HSE06 hybrid DFT gives AuCuO (P21/m, monoclinic) ((100) plane strained biaxially by -1%) a cell volume per atom of 15.3 Å3/atom.

r2SCAN+SOC gives Nb3Au2 (I4/mmm, tetragonal) a cell volume per atom of 17.6 Å3/atom. Experiment gives it a volume of 17.34 Å³/atom (diffraction).